DFT results

Ni2AuAl (space group P4/mmm) by OFR2 (remark: doubtful: the average over energy may be far from the value at the Fermi level itself, and can even change the other way) -> density of states within about 0.2 eV of the Fermi level 0.401 states/eV per atom
Na2MoO2S2 (space group C2/c) by SevenNet-l3i5 (machine-learned potential) -> shear modulus (Hill average) 8.75 GPa, Young's modulus (Hill average) 22.91 GPa, Poisson's ratio (Hill average) 0.310, longitudinal speed of sound in a polycrystal 3.565 km/s, transverse speed of sound in a polycrystal 1.871 km/s, elastic Debye temperature 220.4 K
Mg2Si (space group Fm-3m) by r²SCAN -> volume 21.2 Å³/atom; vs measured: volume 21.34 Å³/atom (diffraction)
In2GaSb3 (space group Imm2) by HSE -> computed smallest direct gap 0.336 eV